| Formula | Symmetry | Method | Result | experiment |
|---|---|---|---|---|
| zircon-type LuPO4 | I41/amd | HSEsol | calculated minimum direct band gap 8.07 eV; ρ_calc 6.63 g/cm^3; decomposition energy (negative if stable) -177 meV per atom | optical gap = 8.6 eV (host exciton creation energy), density = 6.5 g/cm³ (single crystal, Ce-activated) |
| NaInSe2 | #122 | r2SCAN+rVV10 | formation energy from the elements -0.97 eV/atom | - |